Calculated properties

YNbS₄ [#15]
functional: MACE-MPA-0 (machine-learned potential)
remark: without LO-TO splitting
highest zone-center phonon frequency: 366 cm⁻¹

MgPdGa [#187]
functional: r²SCAN
remark: without LO-TO splitting
highest zone-center phonon frequency: 240 cm⁻¹

8H-zinc sulphide, (101̄0) plane strained biaxially by -3.6%, remaining dimensions unchanged
functional: GGA-PBEsol
remark: without LO-TO splitting
highest zone-center phonon frequency: 375 cm⁻¹
experiment: unstrained ZnS (F-43m): highest zone-centre phonon = 277 cm⁻¹ (Raman scattering at room temperature)

TiAs₂O₆F₂ [#147]
functional: rVV10
remark: without LO-TO splitting
highest zone-center phonon frequency: 884 cm⁻¹

GePb₂Te₃ [#164], at p = 6 GPa
functional: DFT-LDA
remark: without LO-TO splitting
highest zone-center phonon frequency: 164 cm⁻¹

Lu4Ir2AgAuC2 [I4/mmm], +2.25% shear strain between [100] and [001]
functional: r²SCAN
remark: without LO-TO splitting
highest zone-center phonon frequency: 996 cm⁻¹

GaAsO₃ [#160]
functional: GGA-PBEsol
remark: without LO-TO splitting
highest zone-center phonon frequency: 747 cm⁻¹

RbCeS2 [R-3m]
functional: MACE-MPA-0 (machine-learned potential)
remark: without LO-TO splitting
highest zone-center phonon frequency: 230 cm⁻¹